How well do first-principles methods describe ThCoC2 (Amm2)?

Band gap
- calculated, r2SCAN: 0.00 eV
- experiment: 0 eV (a metal, no gap)

Debye temperature
- calculated, r2SCAN: 441 K
- experiment: 449 K (roughly, from the low-temperature heat capacity, on a polycrystal)